Computed values

Task: estimate the DFT-r2SCAN result for a chromium atom occupying a platinum lattice site (Cr_Pt) in HfZrPtSe6 in Cm (16.7% Cr-doped) (remark: doubtful: the moment doesn't fit the electron count, so bands are partly filled on this k-mesh).
Answer: total spin moment ms of the cell 2.92 μB and max. atomic spin moment ms 2.939 μB

Task: estimate the BEEF-vdW result for neutral antisite yttrium on the lanthanum sublattice (Y_La) in La6YS8 in I4/mmm (simulation box of 30 atoms).
Answer: N(E) within ~0.4 eV of EF 0.554 states/eV per atom

Task: estimate the DFT-r2SCAN result for a neutral Ni vacancy in TiNiGe in P4/nmm (24-atom cell, from the pure elements).
Answer: defect formation enthalpy ΔHf 1.35 eV

In the lab, TiC (P63/mmc) shows a = 3.06 Å (hexagonal martensite, deformation-induced martensite). In the lab, TiC (Fm-3m) shows a density of 4.91 g/cm³ (293 K).
Task: estimate the DFT-r2SCAN result for TiC in P63/mmc.
Answer: lattice parameter along the a axis 3.045 angstrom, unit-cell parameter c 5.362 angstrom, ρ_calc 4.619 g/cc, nearest-neighbor distance averaged over all atoms 2.211 angstrom and mean bond length at the Ti site for 6-fold coordination 2.211 angstrom

Task: estimate the PBEsol+U result for a lithium atom occupying a mercury lattice site (Li_Hg) in BaPbHgO2Br2 in Cm (on 1 of 4 sublattice sites).
Answer: total spin moment ms of the cell 0.994 μB and max. atomic spin moment ms 0.176 μB

Task: estimate the DFT-HSE06 result for a hafnium atom occupying a titanium lattice site (Hf_Ti) in ZrTi2H4 in Fd-3m (on 1 of 16 sublattice sites) (remark: doubtful: the k-points may have missed a band edge, or a crossing of bands).
Answer: calculated largest energy gap near the Fermi level 0.284 eV and calculated ε(lowest unoccupied) − ε(highest occupied) 0.284 eV

Q: What does DFT-r2SCAN give for Hf4P5 in I4/m?
A: The ρ_calc is 8.225 g/cc, the nearest-neighbor distance averaged over all atoms is 2.578 angstrom, the lattice parameter along the a axis is 8.208 angstrom, the unit-cell parameter c is 5.207 angstrom and the mean bond length at the Hf site for 6-fold coordination is 2.604 angstrom.

When MoTe2 (P63/mmc) is measured, the electron affinity is 4.14 eV (film, 5.6 nm, UPS valence edge combined with the Tauc gap).
Task: estimate the EV93 result for a free-standing 2D crystal of molybdenum(IV) telluride in P-6m2 (layer count 4).
Answer: EA 3.37 eV